We ran SevenNet-0+D3(BJ) (machine-learned potential) on AlB3N4 (Imm2) (at 0.5 GPa) and found that its atomic volume is 9.6 Å³ per atom.

We ran PET-OMat-S (machine-learned potential) on Nb2MnCo3 (P63/mmc, hexagonal) and found that its atomic volume is 12.9 Å³ per atom.

When Hf5GaSn3 (P63/mcm) (-0.5% uniaxial strain along [1-100]) is calculated with GGA-PBEsol, the atomic volume is 20.1 Å³ per atom.

When antiperovskite Ti3TlC is calculated with GGA-PBE, the atomic volume is 15.4 Å³ per atom.

We ran optB88-vdW on Ta2O5 (Cmmm) and found that its atomic volume is 13.8 Å³ per atom. Experiment gives Ta2O5 (Pmmm) a volume of 12.73 Å³/atom (diffraction).

When TiNbGe2 (Pmm2, orthorhombic) is calculated with GGA-PBE, the atomic volume is 16.7 Å³ per atom.

We ran DFT-LDA on Al3AsSb2 (Imm2, orthorhombic) (+1.6% biaxial strain in the (001) plane) and found that its atomic volume is 26.9 Å³ per atom.

When WMoO6 (Imma) (-0.5% biaxial strain in the (100) plane) is calculated with r²SCAN, the atomic volume is 14.0 Å³ per atom.

We ran WC on cubic titania (Fm-3m, cubic) and found that its atomic volume is 9.1 Å³ per atom. In experiments on TiO2 (P42/mnm), the volume is 10.41 Å³/atom (diffraction).

When MoN (P63/mmc) (-1% biaxial strain in the (0001) plane) is calculated with PET-OMAD-S (machine-learned potential), the atomic volume is 9.7 Å³ per atom. As measured, unstrained MoN (P63mc) has a volume of 10.01 Å³/atom (diffraction).

When V6SiAs (Pm-3) is calculated with MACE-MPA-0 (machine-learned potential), the atomic volume is 12.9 Å³ per atom.

When CdGaSe2Br (P2/m, monoclinic) is calculated with GGA-PBEsol, the atomic volume is 26.3 Å³ per atom.

When KLaSn2O6 (Amm2, orthorhombic) is calculated with PET-OMat-S (machine-learned potential), the atomic volume is 13.9 Å³ per atom.

We ran GGA-PBEsol on PtPdSi (Pm, monoclinic) (+1.5% biaxial strain in the (001) plane) and found that its atomic volume is 14.2 Å³ per atom.

We ran MEAM (force field) on 2H-silicon carbide (P63mc, hexagonal) and found that its atomic volume is 10.3 Å³ per atom. As measured, it has a volume of 10.34 Å³/atom (diffraction).

When Ti4Ir7Co (C2/m, monoclinic) is calculated with PET-OMat-S (machine-learned potential), the atomic volume is 15.6 Å³ per atom.

We ran rev-vdW-DF2 on Ge2VSbTe5 (P3m1, trigonal) (+1.6% biaxial strain in the (0001) plane) and found that its atomic volume is 28.3 Å³ per atom.

We ran DFT-LDA on Sn3C2Ge (I-4m2, tetragonal) and found that its atomic volume is 19.0 Å³ per atom.

When Ni2Cu3 (C2/m, monoclinic) (-1.2% biaxial strain in the (001) plane) is calculated with PET-OMat-S (machine-learned potential), the atomic volume is 11.2 Å³ per atom.

When BiNbO4 (bismuth niobate) (Cmmm, orthorhombic) is calculated with PBEsol+SOC, the atomic volume is 14.0 Å³ per atom. In the lab, BiNbO4 (P-1) shows a volume of 13.55 Å³/atom (diffraction).

We ran PBE+D3(BJ) on VReS2Te2 (P-6m2, hexagonal) and found that its atomic volume is 18.8 Å³ per atom.

We ran r²SCAN on PdNiGeSi (Pm) (at 3 GPa) and found that its atomic volume is 13.8 Å³ per atom.

We ran PET-OMAD-S (machine-learned potential) on GaInO3 (Cm) and found that its atomic volume is 12.0 Å³ per atom. In experiments on GaInO3 (P63/mmc), the volume is 11.42 Å³/atom (diffraction).

We ran PET-OMAD-S (machine-learned potential) on beta-PtAl (+0.75% biaxial strain in the (001) plane) and found that its atomic volume is 14.3 Å³ per atom.

We ran MACE-MPA-0 (machine-learned potential) on Pb2SnTiO6 (R3m) and found that its atomic volume is 13.5 Å³ per atom.

When L11 NiCu (R-3m, rhombohedral) (at 1.5 GPa) is calculated with EAM (force field), the atomic volume is 11.3 Å³ per atom.

We ran GGA-PBEsol on TaWMoN3 (P3m1, trigonal) and found that its atomic volume is 10.2 Å³ per atom.

We ran MACE-MPA-0 (machine-learned potential) on Ba2ZnAsBi (Ima2, orthorhombic) (+2.4% uniaxial strain along [100]) and found that its atomic volume is 35.5 Å³ per atom.

When PbGe7 (P3m1) is calculated with SevenNet-0 (machine-learned potential), the atomic volume is 26.3 Å³ per atom.

When CuAlTe2 (I-42d) is calculated with DFT-LDA, the atomic volume is 26.5 Å³ per atom.

When In4AlP5 (R3m) is calculated with PET-OMat-S (machine-learned potential), the atomic volume is 25.2 Å³ per atom.

We ran RPBE on AuCuIn (F-43m, cubic) and found that its atomic volume is 21.3 Å³ per atom.